Computed values

rev-vdW-DF2//r²SCAN+rVV10 run on surface of amorphous HfO₂, initially clean, with HCl adsorbed at an areal density of 15.1 nm⁻², cell area 1.20 nm² (remark: a rebuilt layer, which a real surface needn't reach; one patch of a glass that a learned potential made) finished: shift of the vacuum level from the unmodified surface (against the potential deep in the slab) = 0.98 eV
a collision-limit estimate on ωB97M-V//PBE0-D3(BJ) run on gas-phase reaction La(NMe2)3 → La(NMe2)2 + NMe2 (remark: not checked against measurements) finished: log10 of an upper bound on the high-pressure rate constant in s⁻¹ (200 °C) = -17.6, log10 of an upper bound on the high-pressure rate constant in s⁻¹ (300 °C) = -11.1, log10 of an upper bound on the high-pressure rate constant in s⁻¹ (400 °C) = -6.5
r²SCAN on HSE06 geometries run on wurtzite AlN (P6₃mc, No. 186), V_Al, charge 0, spin 3/2, about C3v symmetry, nucleus: Al with 4 N at 1.86 to 1.91 Å, 3.13 Å from the atom with the most spin, mean of 3 alike finished: quadrupole coupling eQVzz/h of ²⁷Al = 4.01 MHz, net spin on the atom (in its Voronoi cell) = -0.002 electrons
PBEsol (partly with r²SCAN force constants) + T-matrix and Boltzmann transport run on zinc-blende GeSi (F-43m), P on Si's site, ordered model, charge +1, no free-carrier scattering, 1e20 defects/cm³ (remark: the same calculation in r2SCAN missed its lab check on dopants that give free carriers; the real, disordered material conducts heat much less well) finished: reduction of the lattice thermal conductivity at 300 K = 8.5 %, added thermal resistivity at 300 K = 0.85 m K/kW
LAK on r²SCAN geometries run on amorphous form of InGaZnO₄, Zn atom (bonded to 5 O; 3.68 Å from the defect) at interstitial H (charge -1; as H on metal; nearest metals Zn at 1.7 Å, Zn at 1.8 Å, In at 2.2 Å, Zn at 2.5 Å and In at 3.2 Å) (remark: such values missed their lab check; a learned potential made the glass; usually not the lowest form at this charge) finished: quadrupole coupling C_Q of ⁶⁷Zn = -18.2 MHz
HSE06 on r²SCAN geometries run on amorphous indium zinc oxide with an atomic In:Zn ratio of 1:3, O atom (bonded to 4 Zn; 3.09 Å from the defect) at an O vacancy (charge 0; the missing O was bonded to 2 In and 1 Zn; nearest metals Zn at 1.6 Å, In at 1.9 Å, In at 2.3 Å, Zn at 2.7 Å and Zn at 3.1 Å) (remark: such values missed their lab check; a learned potential made the glass; it may ionize in a larger cell) finished: quadrupole coupling C_Q of ¹⁷O = 1.62 MHz
transition-state theory on rev-vdW-DF2//r²SCAN+rVV10 run on bare (0001) face of ruthenium, reaction MoCl5 → MoCl4* + Cl* at a full inhibitor layer of acetylacetone (enol) (bound by Hacac → C5H7O2* + ½ H2; 2.5 per nm²), A = 1.57 nm², P = 10 Pa (remark: not checked against measurements; from a constrained structure, not a true saddle; its electronic state is in doubt; the adsorbed precursor is ionized, so this holds only at about one per cell; the inhibitors move aside, over an unknown barrier; the rate leaves out the wait in a deeper state, so may be far too fast; the top may be a constrained point on the way into the layer; with estimated vibrations) finished: log10 of the net rate per site in s⁻¹, ignoring competing reactions (250 °C) = 4.1, log10 of the net rate per site in s⁻¹, ignoring competing reactions (400 °C) = 3.9, log10 of the net rate per site in s⁻¹, ignoring competing reactions (550 °C) = 3.4
r²SCAN+rVV10 run on (101) surface of anatase TiO₂, initially clean, following adsorption of 5.2 HBr nm⁻², cell area 1.16 nm² (remark: from a provisional projection) finished: mean ICOHP of the intact back bonds to Ti before the modification (surface O bonded to 1 H of the added atoms) = -5.92 eV, mean ICOHP of the intact back bonds to Ti after the modification (surface O bonded to 1 H of the added atoms) = -3.83 eV
HSE06 run on O vacancy near the interface of SiO₂ on Si₀.₅Ge₀.₅(001) strained to Si, in the Si₀.₅Ge₀.₅, 0.3 Å away from interface 1 (remark: one site in one model; shallow levels aren't counted) finished: stable charge across the gap of Si0.5Ge0.5 = 0.00 e
r2SCAN run on TiNi₂Cu (Pmmn, No. 59), setting with a shortest and b longest finished: lattice constant a = 4.190 Å, lattice constant b = 5.136 Å, lattice constant c = 4.384 Å [experimental value: a = 5.067, b = 4.216, c = 4.495 Å (on the paper's own axes)]
ωB97M-V//ωB97X-D3(BJ) run on gaseous MoCl4(NEtMe)⁺, singlet, cation of: tetrachloro(ethylmethylamido)molybdenum (remark: the ion is at best metastable) finished: electronic energy of the triplet relative to the singlet = 0.32 eV
harmonic transition-state theory on r²SCAN+rVV10//rev-vdW-DF2 run on reaction Ta((CH3)3CN)(N(CH3)2)3* → Ta(N(CH3)2)3* + (CH3)3CN* on Al-terminated Al3Ta(110) (remark: the same calculation in rev-vdW-DF2 missed its lab check on barriers) finished: log10 of the forward rate constant in s⁻¹ (200 °C) = -4.5, log10 of the forward rate constant in s⁻¹ (300 °C) = -1.5, log10 of the forward rate constant in s⁻¹ (400 °C) = 0.6, log10 of the backward rate constant in s⁻¹ (300 °C, per site at unit coverages) = -4.3, log10 of the reaction probability per collision from the gas (300 °C) = -0.8
r²SCAN+rVV10 run on non-crystalline SiO₂ with 1 mol of OH per 6 mol of Si (simulation cell Si₃₆O₇₅H₆), one triplet O2 molecule, static, min.-energy site, 1 cell, d(center–nearest atom) = 2.93 Å in pristine glass, min. contact d(O···H) = 2.77 Å (remark: the glass is a bond-switching model; the search can miss sites where the gas takes an electron or reacts) finished: Bader charge of the molecule = -0.02 e, share of the free molecule's spin that stays on it = 0.99, bond length in the molecule = 1.224 Å, largest displacement of an atom of the glass = 0.07 Å, strain energy of the glass = 0.01 eV
r2SCAN run on amorphous indium gallium oxide with an atomic In:Ga ratio of 1:5, O atom (bonded to 3 Ga; 3.87 Å from the defect) at an O vacancy (charge +2; the missing O was bonded to 3 Ga; nearest metals Ga at 2.1 Å, Ga at 2.6 Å, Ga at 2.7 Å, Ga at 3.1 Å and Ga at 3.4 Å) (remark: such values missed their lab check; a learned potential made the glass; includes a lasting rearrangement of the glass) finished: quadrupole coupling C_Q of ¹⁷O = 4.79 MHz, field-gradient asymmetry η = 0.54
LC-ωPBE-D3(BJ)/SMD//B3LYP-D4 run on aqueous cleavage of the Ga-N bond of [Ga(OH)3-NH2]⁻ (a cluster model of GaN in an alkali) by water, +3 explicit H2O, pure H2O, hydrolysis (remark: this method missed its lab check; includes the metal's uptake of water; the metal may hold too few waters) finished: Gibbs energy of the reactant complex relative to the separated reactants (25 °C) = -29.8 kJ/mol, Gibbs energy of the transition state relative to the separated reactants (Ga-N breaks, 25 °C) = -25.3 kJ/mol, Gibbs energy of the product complex relative to the separated reactants (25 °C) = -38.9 kJ/mol
HSE06 (relaxed in HSE06) run on O interstitial in amorphous In-Ga-Zn-O (In:Ga:Zn = 10:1:1), site that forms a peroxide in charge state 0, with one O bonded to In at 2.12 Å and Ga at 2.15 Å and the other to In at 2.17 and 2.18 Å (remark: a learned potential made the glass; not checked against measurements, and a related check on crystals missed; one site in one model; a lower form of another sort isn't counted) finished: transition level below conduction band (0/-1) = 0.33 eV, transition level below conduction band (-1/-2) = 1.00 eV, transition level above valence band (0/-1) = 1.78 eV, transition level above valence band (-1/-2) = 1.12 eV
r²SCAN+rVV10 run on a single Mo adatom on Mo(211) (remark: the slab's magnetism may be an artefact) finished: distance to the nearest Mo atom (at the easiest hop's saddle) = 2.34 Å, height above the clean surface's outermost atom (at the easiest hop's saddle) = 1.05 Å, Bader charge (at the easiest hop's saddle) = -0.15 e, magnitude of its Hirshfeld spin moment (at the easiest hop's saddle) = 0.06 μB
r2SCAN run on amorphous In-Ga-Zn oxide (In:Ga:Zn = 3:1:2), O atom (neighbours Ga at 1.85 Å (which has 4 O), Zn at 2.04 Å (4 O), In at 2.19 Å (6 O)), defect-free, quenched sample 1 (remark: not checked against measurements; a learned potential made the glass) finished: initial-state O 1s binding-energy shift (relative to its element's mean in the defect-free film) = -0.28 eV
r²SCAN-D4//ωB97X-D3(BJ) run on the gas-phase dissociation SiH2Et2 → SiHEt2 + H (remark: not checked against measurements) finished: bond dissociation energy at 0 K = 3.77 eV
harmonic transition-state theory on r²SCAN+rVV10//rev-vdW-DF2 run on the reaction Ta(NH)I4* → TaNI4* + H* on N-terminated ε-TaN(10-11) (remark: the same calculation in rev-vdW-DF2 missed its lab check on barriers; only an estimate, as no saddle converged; further bonds break past the saddle) finished: log10 of the forward rate constant in s⁻¹ (200 °C) = 6.0, log10 of the forward rate constant in s⁻¹ (300 °C) = 7.3, log10 of the forward rate constant in s⁻¹ (400 °C) = 8.2, log10 of the backward rate constant in s⁻¹ (300 °C, per site at unit coverages) = -1.6
HISS run on O-vacancy defect near the interface between SiO₂ and Si(111), 3.8 Å from interface 2 on the amorphous SiO₂ side, bonded to 2 Si atoms, E_F at the valence-band top of Si, relative to molecular O₂ (remark: one site in one model; not checked against measurements) finished: formation energy (charge +2) = 7.34 eV, formation energy (charge +1) = 7.82 eV, formation energy (charge 0) = 6.48 eV
r²SCAN+rVV10 run on thiophene adsorbed on amorphous Al2O3 with 7.2 OH per nm², molecular adsorption, coverage 0.90 nm⁻² (remark: one small patch, and a learned potential made the glass; the surface is metastable, as it has a lower form; a bond of the surface opens) finished: deformation energy of the surface = 0.03 eV, deformation energy of the adsorbate = 0.01 eV, interaction energy of the deformed adsorbate and surface = -0.77 eV, nonlocal dispersion term of the adsorption energy = -0.32 eV
PBE0-D3(BJ)//ωB97X-D3(BJ) run on gaseous SnMe3(Me-amd), name: (N,N'-dimethylacetamidinato)trimethyltin (remark: not checked against measurements) finished: vertical ionization energy = 7.31 eV, adiabatic ionization energy = 6.96 eV
rev-vdW-DF2//r²SCAN+rVV10 run on fivefold site of ScF₃(100), ligand transfer F* + Si(CH3)4 → CH3* + SiF(CH3)3, which hands CH3 to a top Sc atom (originally bonded to 5 F), cell area 1.62 nm² (remark: not checked against measurements) finished: adsorption energy before reaction (negative if bound) = -0.69 eV, reaction energy (from the separated reactants to the adsorbed products, before desorption) = 0.33 eV, reaction energy (from the separated reactants to the separated products, in the surface's lowest form found) = 1.35 eV